Calculated properties

1. zinc-blende cadmium sulfide: DFT (LDA) average volume per atom 24.1 Å³ per atom [expt.: volume = 24.81 Å³/atom (diffraction)]
2. ordered Sc0.5Ga0.5N (space group R-3m): DFT (PBEsol) average volume per atom 10.3 Å³ per atom
3. BeZnS2 (beryllium zinc sulfide) (space group P-4m2), -2.4% uniaxial strain along [001]: MACE-MPA-0 (machine-learned potential) average volume per atom 17.1 Å³ per atom
4. CaMg2As2 (space group P-3m1), at 1 GPa: PET-OMat-S (machine-learned potential) average volume per atom 23.3 Å³ per atom [expt.: CaMg2As2 (P-3m1) at ambient pressure: volume = 23.26 Å³/atom (diffraction)]
5. cubic diamond (carbon): PET-OMat-S (machine-learned potential) average volume per atom 5.7 Å³ per atom [expt.: volume = 5.67 Å³/atom (293 K, diffraction)]
6. TiNbRu2 intermetallic (space group P4/mmm): MACE-MPA-0 (machine-learned potential) average volume per atom 15.3 Å³ per atom
7. zinc-blende Si0.5Ge0.5: GFN1-xTB (tight binding) average volume per atom 23.1 Å³ per atom
8. α-zirconium (space group P6_3/mmc): DFT (LDA) average volume per atom 21.8 Å³ per atom [expt.: volume = 23.28 Å³/atom (diffraction)]
9. rock-salt lanthanum monosulfide (space group Fm-3m): PBEsol+D3(BJ) average volume per atom 23.6 Å³ per atom [expt.: volume = 25.08 Å³/atom (diffraction)]
10. SnO2 (tin dioxide) (space group I-42d): DFT (PBEsol) average volume per atom 21.9 Å³ per atom [expt.: SnO2 (P42/mnm): volume = 11.92 Å³/atom (diffraction)]
11. W2Al3 intermetallic (space group I4/mmm): DFT (PBE) average volume per atom 15.7 Å³ per atom
12. wurtzite zinc oxide (space group P6_3mc), +1.2% biaxial strain in the (0001) plane: WC average volume per atom 12.0 Å³ per atom [expt.: unstrained ZnO (P63mc): volume = 11.80 Å³/atom (diffraction)]
13. HfTa3C4 (space group P4/mmm): DFT (r2SCAN) average volume per atom 11.4 Å³ per atom
14. Ga2AlSbAs2 (space group I-4m2): DFT (PBE) average volume per atom 25.7 Å³ per atom
15. Ti2RuAl (space group P3m1): DFT (PBEsol) average volume per atom 15.4 Å³ per atom
16. ferroelectric LiNbO3 (space group R3c): DFT (PBEsol) average volume per atom 10.5 Å³ per atom [expt.: volume = 10.62 Å³/atom (293 K, diffraction)]